Calculated properties

Within r²SCAN, B2 VRu (uniaxially strained by +1.5% along [111]) is found to have a calculated band gap of 0.00 eV. Experimentally, unstrained VRu (CsCl type, Pm-3m) has a band gap of 0 eV (a metal, no gap).
ordered SrTe0.25Se0.75 (R-3m, no. 166) was studied in r²SCAN+D3(BJ)-ATM+SOC, where its calculated band gap equals 1.91 eV.
Zr2VC3 (Immm, no. 71) was studied in PBEsol+DMFT, where its largest lasting moment of a d shell in the paramagnet equals 0.147 μB, its largest instantaneous moment of a d shell equals 1.744 μB and its mass enhancement of the quasiparticles equals 1.127.
Within GGA-PBEsol, AgGaO2 (I-42d) (remark: without LO-TO splitting) is found to have a top optical phonon of 716 cm⁻¹. When AgGaO2 (3-layer polytype, R-3m) is measured, the highest zone-centre phonon is 674 cm⁻¹ (powder, Raman).
Pt2B (Fm-3m, no. 225) was studied in HISS, where its calculated band gap equals 0.00 eV.
ordered Cs0.5Rb0.5NaZrO3 (Amm2, no. 38) was studied in GGA-PBEsol, where its elastic Debye temperature equals 263.4 K.
Nb2WMo3 (Cmm2) was studied in PET-OMAD-S (machine-learned potential) (remark: without LO-TO splitting), where its top optical phonon equals 247 cm⁻¹.
Ta3TiCo2 (Fmm2, no. 42) was studied in PET-OMat-S (machine-learned potential), where its volume equals 15.3 Å³ per atom.
Within HSE, anticotunnite Na2S is found to have a calculated band gap of 3.21 eV.
Within HSE, Ti4C (I41/amd) is found to have an energy of formation of -0.31 eV per atom.
ordered In0.5Ga0.5Sb (R3m, no. 160) was studied in r²SCAN, where its volume equals 32.0 Å³ per atom.
SrMg2Bi2 (I4/mmm, no. 139) was studied in PBEsol+D3(BJ), where its volume equals 28.6 Å³ per atom.
Within HSE, BaLaAgS3 (Cmcm) (+1.5% uniaxial strain along [001]) is found to have a lowest optical phonon at the zone centre (negative if imaginary) of 45.87 cm⁻¹.
LuAgSSe (R-3m, no. 166) (+1.5% isotropic strain within the (11-20) plane) was studied in HSE, where its calculated smallest direct gap equals 2.304 eV.
Within GGA-PBEsol, ordered Mg0.5Hg0.5C2N2S2 (I-4, no. 82) is found to have an elastic constant C13 of 3.37 GPa, an elastic constant C33 of 2.75 GPa, an elastic constant C44 of 3.75 GPa, a Poisson's ratio (Hill average) of 0.234, a longitudinal speed of sound in a polycrystal of 1.839 km/s and a transverse speed of sound in a polycrystal of 1.084 km/s.
Within optB88-vdW, Nb3C2 (R3m, no. 160) (in the Zr3C2 lattice) is found to have a density of states within about 0.2 eV of the Fermi level of 0.595 states/eV per atom.
Within PET-MAD-S 1.6 (machine-learned potential), Ag3AsS4 (Pmn21, no. 31) is found to have an energy of formation of -0.17 eV per atom.
Within LDA, InAl3P2Sb2 (Cm) (-1% biaxial strain in the (001) plane) is found to have a calculated smallest direct gap of 0.965 eV.
Within r²SCAN, Ta4NbW (C2/m, no. 12) (+1.6% equibiaxial strain in (010), other strain components zero) is found to have a lowest optical phonon at the zone centre (negative if imaginary) of 103.0 cm⁻¹.
MgAuAgIn (F-43m, no. 216) was studied in GGA-PBEsol, where its lowest optical phonon at the zone centre (negative if imaginary) equals 75.98 cm⁻¹.
Within r²SCAN, In7P2As3Sb2 (R3m, no. 160) is found to have an energy of formation of -0.30 eV per atom.
Within r²SCAN, ordered Rb2Se0.5Te0.5 (R-3m, no. 166) (-2.4% isotropic strain within the (11-20) plane) is found to have a lowest optical phonon at the zone centre (negative if imaginary) of 32.92 cm⁻¹, a mean electronic relative permittivity of 3.181 and a long-wavelength refractive index (mean over directions) of 1.784.
HfNbTa2Ge2 (Cmcm, no. 63) was studied in GGA-PBEsol, where its bulk modulus equals 179 GPa.
Within HSE, TaAu (Cmme) (at 10 GPa) is found to have a volume of 16.8 Å³ per atom.
ordered Cd0.5Zn0.5Ga2O4 (R3m, no. 160) was studied in LDA (remark: doubtful: it includes the strain energy of another functional's geometry), where its energy of formation equals -2.00 eV per atom.
Pt4Pd3Si (I4/mmm) (+2.25% shear strain between [110] and [001]) was studied in HSEsol, where its density of states within about 0.2 eV of the Fermi level equals 0.705 states/eV per atom, its energy relative to the unstrained cell equals 1.810 meV/atom and its shear stress equals 1.787 GPa.
ScZrN (P3m1) was studied in GGA-PBEsol, where its elastic constant C13 equals 62.16 GPa, its elastic constant C33 equals 222.2 GPa, its elastic constant C44 equals 10.04 GPa, its Drude plasma energy (mean over directions) equals 2.829 eV, its Drude plasma energy (in the basal plane) equals 3.105 eV and its Drude plasma energy (along c) equals 2.173 eV.
MgCdHg3Te5 (R3m) was studied in r²SCAN, where its energy of formation equals -0.44 eV per atom.
Within SevenNet-0 (machine-learned potential), ZnNi4AlP (P4/mmm, no. 123) is found to have a shear modulus (Hill average) of 40.62 GPa, a Young's modulus (Hill average) of 112.5 GPa, an elastic constant C11 of 203.6 GPa, an elastic constant C12 of 146.9 GPa, an elastic constant C13 of 134.7 GPa and an elastic constant C33 of 228.7 GPa.
Within AM05, C49-TiSi2 is found to have a calculated band gap of 0.00 eV. Experimentally, it has a band gap of 0 eV (C49, metallic, no gap).
Ga2BiSbS8 (Cmmm, no. 65) was studied in HSE, where its calculated band gap equals 0.00 eV.
CdIn2Se4 (I4/m) was studied in HSE, where its calculated band gap equals 1.84 eV. In the lab, CdIn2Se4 (α) shows a band gap of 1.51 eV (300 K, indirect, unpolarized, absorption).